Computed values

Task: estimate the r2SCAN meta-GGA result for CoTiSe in R3m, No. 160 (remark: the magnetic order is undecided).
Answer: total magnetic moment per atom 0.0 μB/atom

Q: What does r2SCAN+U give for Mg₄VO₅ in P-3m1, No. 164?
A: The shear elastic modulus is 130 GPa and the Young's modulus is 310 GPa.

Task: estimate the r2SCAN meta-GGA result for YTaIr₂Sb₂ in Pmm2, No. 25.
Answer: volume per atom 22 A^3/atom

Task: estimate the DFT (PBEsol) result for Sr₄Ga₁₀Sn₁₃ in I-43m, No. 217.
Answer: crystal density 5.78 g/cm3, energy above the convex hull of competing phases 90 meV atom⁻¹ and N(E_F) 0.47 per eV per atom

Task: estimate the an independent-particle absorption spectrum (r2SCAN, shifted to HSE06's gap) result for LaMgZnNbN₄ in P1, No. 1.
Answer: theoretical absorption onset relative to the band gap 0.54 eV, birefringence at a wavelength of 589 nm 0.035 and refractive index n (λ = 589 nm) 2.64

Task: estimate the r2SCAN, for the best-conducting or the mean polarisation result for Sr₂CaLaIr in P4/mmm, No. 123 (remark: above a zero of ε1 at 1.70 eV that is too damped to count).
Answer: lowest plasmon energy for the most conductive or the average polarisation 9.55 eV

Task: estimate the r2SCAN meta-GGA result for In₂ThO₄ in P4/mmm, No. 123.
Answer: volume per atom 17 A^3/atom

Q: What does r2SCAN meta-GGA give for CuAu₃Ga₂Al₂Te₈ in P2/m, No. 10?
A: The crystal density is 6.37 g/cm3, the energy above the convex hull of competing phases is 37 meV atom⁻¹ and the energy of cohesion is 3.14 eV per atom.

Task: estimate the strained cells' levels (r2SCAN, without spin-orbit coupling) result for MgZnTe₃ in Pnma, No. 62 (temperature: 600, bands: hse06, carriers: electrons, doping: 19).
Answer: electron deformation potential 1.1 eV

Task: estimate the HSE06 hybrid DFT result for SrCuBSe3 in P21.
Answer: high-frequency relative permittivity 5.27, wavenumber of the lowest optical phonon at the Γ point 22 1/cm and highest Γ-point phonon frequency including LO–TO splitting 776 1/cm

Q: What does r2SCAN meta-GGA give for a (211)-oriented kesterite Ag₂FeSnS₄ surface (remark: may be polar)?
A: The surface energy is 0.4 J m-2.

Q: What does Boltzmann equation in r2SCAN give for 3R-CuRhO₂ (temperature: 100)?
A: The orientation-averaged phonon thermal conductivity at 100 K from r²SCAN Boltzmann transport calculations is 385.46 W/mK, the r2SCAN BTE phonon thermal conductivity κ_ph in the direction of poorest heat conduction at 100 K is 348.79 W/mK, the max/min LTC anisotropy at 100 K (DFT-r2SCAN + BTE) is 1.16, the mean relative phonon linewidth at 100 K (BTE, r2SCAN) is 0.08 % and the wave-like tunneling fraction of the lattice thermal conductivity at 100 K from the Boltzmann transport equation with r2SCAN is 0.03 %.

Task: estimate the r2SCAN, from the optical spectrum result for ZnSc8Hf3Zr4N16 in R-3m.
Answer: Drude plasma frequency 4.68 eV

Q: What does r2SCAN meta-GGA give for HfSiTe in P4/nmm, No. 129?
A: The volume per atom is 23 A^3/atom.
Experiment gives it a volume of 21.84 Å³/atom (diffraction).

Task: estimate the r2SCAN meta-GGA result for HfN in P63/mmc.
Answer: shear elastic modulus 190 GPa and Young's modulus 463 GPa
Experiment gives HfN (NaCl type, Fm-3m) a Young's modulus of 464 GPa. Experiment gives HfN (cubic, Fm-3m) a shear modulus of 202 GPa.

Q: What does r2SCAN+rVV10 give for a (213)-oriented AgCuMgGeTe₄ surface in I-4, No. 82 (remark: may be polar)?
A: The surface energy is 0.5 J m-2.